monoclinic SnTaTe6Zr (space group Cm) | optPBE-vdW | formation energy from the elements: -0.4 eV per atom
Zn5SnSe4Te2 (space group Pmm2) | PET-MAD-S 1.6 (machine-learned potential) | volume: 22 Å^3/atom
triclinic C10H10O4S2 (space group P-1) | HSE06+BSE | binding energy of the first direct exciton: 1.336 eV | RI at 589 nm (incl. excitons): 1.971
Pb2Hg2SSe3 (space group P3m1) | ωB97X | calculated lowest direct band-gap energy E_dir: 5.016 eV
InSb4Se7 (space group P-3m1) | MS2 (remark: doubtful: it includes the strain energy of another functional's geometry) | formation energy from the elements: -0.2 eV per atom
Cd2Hg3Se2TeS2 (space group Pm) | SOGGA | volume: 28 Å^3/atom
monoclinic GaO6V2 (space group C2/m) | PBEsol+SOC | total magnetic moment per atom: 0.1 μB per atom
tetragonal Li3NbO4 (space group I-42m) | r2SCAN-L (remark: doubtful) | average electron effective mass: 3.13 m_0
tetragonal InMn2Rh3 (space group P4/mmm), +1.6% uniaxial strain along [001], other dimensions held | GGA-PBEsol | calculated band gap: 0.0 eV
Ru7Ni3 (space group C2/m) | HSE | calculated band gap: 0.0 eV
orthorhombic AgGaS4Zn2 (space group Ama2) | GGA-PBEsol | formation energy from the elements: -0.6 eV per atom
Ti2Cu4Ni2B (space group I4/mmm) | GGA-PBEsol | formation energy from the elements: 0.0 eV per atom
C15 LuNi2 | GGA-PBEsol | shear modulus (VRH average): 62.63 GPa | aggregate Young's modulus Y (VRH): 164.5 GPa | νH: 0.313 | aggregate compressional wave velocity VP: 4.476 km s⁻¹ | polycrystalline shear wave velocity: 2.334 km s⁻¹ | ΘD (elastic): 322.0 K [lab value: LuNi2 (F-43m): Debye temperature 278 K (polycrystal, calorimetric, Cp/T against T² below 4 K)]
tetragonal Cs2HI (space group P4/mbm), +0.5% biaxial strain in the (001) plane | r²SCAN | average electron effective mass: 0.67 m_0
MgCd2ZnSe4 (space group P-42m) | GAM | average electron effective mass: 0.11 m_0
V2CoNi2Si4 (space group P3m1) | PET-OMat-S (machine-learned potential) (remark: without LO-TO splitting) | top zone-centre optical mode: 353 cm⁻¹